formula; space group; system; method; remark; result; measured
CoNi2Cu; R3m; +2.4% uniaxial strain along [11-20], other dimensions held; DFT (PBE); -; "mean distance to the closest neighbouring atom 2.483 Å; minimum first-shell coordination distance d_min of Ni 2.460 Å; longest Ni bond length in the first coordination shell 2.557 Å"; -
LiPbTiH6; I-4m2; -; AM05; doubtful: the average over energy may be far from the value at the Fermi level itself, and can even change the other way; "electronic density of states near the Fermi level (within about 0.4 eV) 0.335 states/eV per atom; spin polarisation near the Fermi level 31.34 %"; -
trigonal ordered MoS0.5Te1.5; P3m1, no. 156; -; rSCAN; doubtful: it includes the strain energy of another functional's geometry; E_f -0.44 eV atom⁻¹; -
wurtzite LiBr; P63mc, no. 186; -; GW (G0W0@PBEsol); -; calculated energy band gap 7.48 eV; LiBr (Fm-3m): band gap 7.6 eV